Computed values

According to PBEsol, intragranular diffusion of S in bulk Cu (remark: the same calculation in r2SCAN missed its lab check) has a migration barrier of the pair of substitutional S and a vacancy on Cu sites of 0.74 eV.

According to rev-vdW-DF2, Al(CH₂CHCH₂)(C₂H₅)₂* → Al(C₂H₅)₂* + CH₂CHCH₂* on Al/Ir-terminated IrAl(110) (remark: this method missed its lab check) has an activation barrier from the adsorbed reactant of 0.41 eV and an energy of the transition state relative to the gas-phase reactant of -2.52 eV.

According to HSE06 on r²SCAN+rVV10 geometries, ZrO₂ in the tetragonal P42/nmc structure with In replacing 12.5% of the cations, charge-balanced by vacancies on 3.12% of the O sites (fully relaxed, single Zr₂₈In₄O₆₂ SQS) (remark: the same calculation in r2SCAN+rVV10 missed its lab check) has an energy relative to the polar Pca21 phase of -1.6 meV per formula unit.

At the PBEsol (partly with r²SCAN force constants) + T-matrix and Boltzmann transport level, Au_Zn in ZnO (1E20 defects/cm3 of charge -1, Au relaxes away from the ideal site, phonon scattering by carriers not included) (remark: the same calculation in r2SCAN missed its lab check on dopants that give free carriers; the defect's scattering is probably a little low; the longest shear waves are probably too slow) shows a mean phonon-defect scattering rate from the force-constant change alone (0.5 THz) of 0.053 ns⁻¹ and a mean phonon-defect scattering rate from the force-constant change alone (1 THz) of 0.76 ns⁻¹.

At the r2SCAN level, CaNi₂Si₂ (I4/mmm) shows a lattice constant a of 3.961 Å and a lattice constant c of 9.646 Å. Experimentally, it has a = 3.987, c = 9.672 Å (diffraction).

At the RPBE//rev-vdW-DF2 level, CHC adsorbed on Al₃Sc(111) exposing both Al and Sc atoms (remark: the same calculation in rev-vdW-DF2 missed its lab check) shows a formation energy (against CH4(g) and H2(g)) of 3.71 eV.

According to r²SCAN+rVV10, a stack of α-In2Se3 (fourfold side down), α-In2Se3 (fourfold side up) and α-In2Se3 (fourfold side down) (bottom to top) in AbBcA BcAaB AbBcA stacking (sites lettered from the bottom, anions in capitals) (remark: not checked against measurements) has a valence band maximum relative to the vacuum above (at 0.30 of the way from Γ to M) of -6.665 eV, a share of the valence band maximum on layer 1 from the bottom of 50 %, a share of the valence band maximum on layer 2 from the bottom of 50 %, a share of the valence band maximum on layer 3 from the bottom of 0.00 %, a conduction band minimum relative to the vacuum above (at Γ) of -5.803 eV and a share of the conduction band minimum on layer 1 from the bottom of 15 %.

At the PBE0-D3(BJ) level, gaseous TaMe shows a dipole moment of 0.12 D, a HOMO energy of -4.77 eV, a calculated HOMO-LUMO gap of 2.68 eV, a zero-point energy of 84.8 kJ/mol, a standard entropy at 298 K of 277 J/(mol K) and a harmonic wavenumber of the strongest infrared band of 1143 cm-1.